DFT results

CsTlPb in #8 | DFT-r2SCAN | Tl 6s projected DOS at the Fermi level (states/eV per Tl atom): 0.033 | Tl 6p projected DOS at the Fermi level (states/eV per Tl atom): 0.64 | Pb 6s projected DOS at the Fermi level (states/eV per Pb atom): 0.016 | Pb 6p projected DOS at the Fermi level (states/eV per Pb atom): 0.37
C10H4AgN2S8 in Pnnm | r²SCAN+rVV10 | reflectivity (450 nm): 17 % | reflectivity (550 nm): 14 % | reflectivity (633 nm): 12 % | reflectivity (650 nm): 11 %
C3H8N10O4 in #2 | r²SCAN+rVV10 shifted to the HSE06 gap | principal refractive index at 589 nm (22° from a): 1.60 | refractive index at 589 nm for light polarized at 38° to b: 1.89 | RI at 589 nm (32° from the c axis): 1.97
BaLaNi2P2 in #164 | DFT-r2SCAN | Ba 5p electron count per atom (filled states): 6.0 | Ba 5p-band center vs. EF (occupied states): -13.57 eV | La 5d electron count per atom (filled states): 2.2 | La 4f electron count per atom (filled states): 0.2 | La 4f-band center vs. EF (occupied states): -1.78 eV | Ni 3d electron count per atom (filled states): 8.9
KCaIBr2 in #63 | r²SCAN+rVV10 shifted to the HSE06 gap | n(0): 1.80 | electronic dielectric constant: 3.23 | refractive index n (λ = 589 nm): 1.83 | static electronic birefringence: 0.029 | optical anisotropy Δn (589 nm): 0.034 | Abbe number: 31
Na3Mg2P5O16 in #13 | r²SCAN + SOC | r2SCAN+SOC band gap: 5.66 eV
vuagnatite (CaAlSiO4(OH)) | r²SCAN shifted to the HSE06 gap | refractive index along the a axis at 589 nm: 1.70 | real part of the refractive index for E ∥ b at 589 nm: 1.71 | refractive index n in the crystallographic c direction at λ = 589 nm: 1.71
Ba2Pd(OH)6 in #14 | DFT-r2SCAN | electric field gradient (EFG) Vzz at barium nuclei: -6.96 ×10²¹ V/m² | electric field gradient asymmetry η at the barium nucleus: 0.43 | absolute value of the nuclear quadrupole coupling constant of barium: 39.7 MHz | highest nuclear quadrupole resonance frequency of barium: 20.5 MHz
La2FePt3As4 in #115 | DFT-r2SCAN | nearest-neighbour Pt–As distance: 2.51 angstrom | nearest-neighbour Fe–As distance: 2.55 angstrom | nearest-neighbour La–As distance: 3.32 angstrom
ZrTi3Pd12 in P4/mmm | DFT-r2SCAN | (ρλ)_max (worst transport axis): 50.0 ×10⁻¹⁶ Ω m²
ZrVB4 in #191 | DFT-r2SCAN | avg. Bader charge (Zr): 1.58 e | avg. Bader charge (V): 1.34 e | avg. Bader charge (B): -0.73 e
TaVP in Pnma | DFT-r2SCAN | nearest-neighbour V–P distance: 2.36 angstrom | nearest-neighbour Ta–P distance: 2.56 angstrom
Li3CrU2S6 in #2 | DFT-r2SCAN | Nv at 300 K: 5.6e+19 per cm³ | E(VB) − E(VB−1) in the spin channel of the valence-band maximum: 0.37 eV | energy separation between the spin-up and spin-down valence-band maxima: 2.46 eV
AmZnSbO in #129 | DFT-r2SCAN | nearest-neighbour Am–O distance: 2.34 angstrom | nearest-neighbour Zn–Sb distance: 2.71 angstrom
FeVO4·H2O in P-1 | r²SCAN+U | slope of Eg versus pressure: 6.8 meV/GPa | calculated bandgap volume deformation potential αV: -0.41 eV | calculated direct band gap deformation potential ∂Eg,dir/∂ln V: -0.18 eV | d(log moment)/d(log volume): 0.03 | K: 59.7 GPa
Ba5B4TeO14 in #128 | DFT-r2SCAN | calculated minimum direct band gap: 3.60 eV | calculated band gap including spin-orbit coupling: 3.54 eV
K2CuF8 in #12 | DFT-r2SCAN | K 3p electron count per atom (filled states): 6.0 | occupied K 3p band centre relative to the VBM: -9.95 eV | Cu 3d electron count per atom (filled states): 8.6 | occupied Cu 3d band centre relative to the VBM: -4.11 eV | F 2p electron count per atom (filled states): 5.4 | occupied F 2p band centre relative to the VBM: -2.38 eV
Ca2ZrSe4 in Pbam | r²SCAN+rVV10 shifted to the HSE06 gap | refractive index along the a axis at 589 nm: 2.96 | real part of the refractive index for E ∥ b at 589 nm: 2.94 | refractive index n in the crystallographic c direction at λ = 589 nm: 3.64
SrPd2F8 in #12 | DFT-r2SCAN | single-crystal elastic constant C46: 8.0 GPa
MoPd2Au in P4/mmm | DFT-r2SCAN | N(EF) with SOC: 0.56 per eV per atom
Sc4WRu5 in #123 | DFT-r2SCAN | N(EF) with SOC: 0.49 per eV per atom | cohesive energy including spin-orbit coupling: 5.90 eV atom⁻¹
RbNa2AgF8 in #2 | DFT-HSE06 | max abs(m) in F atomic spheres: 0.48 μB | max abs(m) in Ag atomic spheres: 0.38 μB
Sc2Fe3Ir in #166 | DFT-r2SCAN | magnetisation μ0M: 0.84 T | DOS spin polarization at EF: -29 %
alpha-metaboric acid (H3B3O6) | r²SCAN + SOC | valence-band spin splitting: 0.00 meV | valence-band spin-splitting coefficient α: 0.00 eV Å | spin-orbit-induced spin splitting in the conduction band: 0.00 meV | spin-splitting coefficient α for conduction electrons: 0.00 eV Å
C10H12N2O6S2 in #14 | r²SCAN + SOC | valence-band spin splitting: 0.00 meV | valence-band spin-splitting coefficient α: 0.00 eV Å | spin-orbit-induced spin splitting in the conduction band: 0.00 meV | spin-splitting coefficient α for conduction electrons: 0.00 eV Å
rock-salt YN in Fm-3m | GW (G0W0 from r²SCAN) | calculated minimum direct band gap: 1.57 eV | quasiparticle weight at the valence band maximum: 0.74 | quasi-particle pole strength at the conduction band bottom: 0.79 | calculated band gap including spin-orbit coupling: 1.10 eV | calculated min. direct gap (incl. SOC): 1.52 eV [experimental value: smallest direct gap 1.45 eV (powder, optical absorption edge), band gap 1.5 eV]
Y4NiCu3 in Pm | DFT-r2SCAN | electric field gradient (EFG) Vzz at nickel nuclei: -4.59 ×10²¹ V/m² | electric field gradient asymmetry η at the nickel nucleus: 0.03 | absolute value of the nuclear quadrupole coupling constant of nickel: 18.0 MHz | highest nuclear quadrupole resonance frequency of nickel: 8.98 MHz
Mn2ZnC in #194 | DFT-r2SCAN | compression modulus: 141 GPa
KPuO(PO4) in #15 | r²SCAN+U | magnetisation μ0M: 0.38 T
Pt6Zn8Al in #148 | DFT-r2SCAN | absorption cross section per particle volume (C_abs/V) for a small sphere immersed in water, 400 to 700 nm: 23 μm²/μm³ | absorption cross section per particle volume (C_abs/V) for a small sphere immersed in water, 700 to 1350 nm: 3.1 μm²/μm³
C6H11AlCl2O in #2 | r²SCAN+rVV10 | O 2p electron count per atom (filled states): 4.8 | occupied O 2p band centre relative to the VBM: -3.91 eV | Cl 3p electron count per atom (filled states): 5.5 | occupied Cl 3p band centre relative to the VBM: -1.44 eV
C14H15F6IrO in #2 | r²SCAN+rVV10 | ΔHf: -0.46 eV atom⁻¹